{"formula": "BaLaBi intermetallic", "sg": "I4/mmm", "case": "neutral La interstitial (La_{i}), 30-atom supercell", "xc": "r²SCAN+SOC", "density of states within about 0.4 eV of the Fermi level [states/eV per atom]": 1.006}
{"formula": "V6IrAl intermetallic", "sg": "Pm-3", "case": "Ru-for-Ir substitution (Ru_{Ir}), on 1 of 4 sublattice sites", "xc": "MS0", "remark": "doubtful: it includes the strain energy of another functional's geometry", "substitution energy [eV]": 1.06}
{"formula": "MgCe2Si2 (magnesium cerium silicide)", "sg": "P4/mbm", "observed": "ordered moment 1.4 μB (for Ce, at 2 K, by neutron diffraction, on a single crystal)", "xc": "DFT (r2SCAN)", "density of states within about 0.4 eV of the Fermi level [states/eV per atom]": 1.378, "spin polarisation near the Fermi level [%]": 71.83, "largest spin moment on one atom [μB]": 0.818}
{"formula": "Na2ScAgCl6 (sodium scandium silver chloride)", "sg": "R3", "case": "neutral vacancy on the Na sublattice (V_{Na}) (site 1 of 2), 30-atom cell, μ_i = μ_i(pure element)", "xc": "DFT (r2SCAN)", "defect formation energy [eV]": 4.72}
{"formula": "Ca2Cr3O8 (calcium chromium oxide)", "sg": "C2/m", "case": "neutral vacancy on the O sublattice (V_{O}) (site 2 of 3), 26-atom supercell", "xc": "DFT (PBEsol)", "density of states within about 0.4 eV of the Fermi level [states/eV per atom]": 0.443, "spin polarisation near the Fermi level [%]": 99.77, "net spin moment of the cell [μB]": 14, "largest spin moment on one atom [μB]": 2.050}
{"formula": "Ga6N3P2As", "sg": "C222", "case": "Si-for-P substitution (Si_{P}), on 1 of 4 sublattice sites", "xc": "hybrid DFT (HSE06)", "remark": "doubtful: it includes the strain energy of another functional's geometry", "substitution energy [eV]": 2.49}
{"formula": "In2Sb2Se3Te3", "sg": "C2/m", "case": "sheet, 1 layer", "xc": "r²SCAN+D4+SOC", "density of states within about 0.2 eV of the Fermi level [states/eV per atom]": 0.398}
{"formula": "Heusler Co2MnGa", "sg": "Fm-3m", "observed": "a = 5.77 Å (L21, 298 K)", "xc": "DFT (PBEsol)", "lattice constant a [Å]": 5.636}
{"formula": "SnS2", "sg": "R-3m", "case": "sheet, 2 layers", "observed": "bulk SnS2 (CdI2 type (C6), P-3m1): smallest direct gap 2.88 eV (direct transition, optical absorption)", "xc": "HSE12s", "calculated smallest direct gap [eV]": 2.687}
{"formula": "USiSe", "sg": "I4/mmm", "case": "neutral Si vacancy, 30-atom cell, from the pure elements", "xc": "PET-OMat-S (machine-learned potential)", "defect formation energy [eV]": 1.58}
{"formula": "Mg4PtSi2", "sg": "R-3m", "xc": "DFT (PBEsol)", "remark": "without LO-TO splitting", "top optical phonon [cm-1]": 369}
{"formula": "NbMoRuC (niobium molybdenum ruthenium carbide)", "sg": "P-6m2", "case": "(11-20) face, 7.5 Å thick film", "xc": "hybrid DFT (HSE06)", "work function [eV]": 3.91}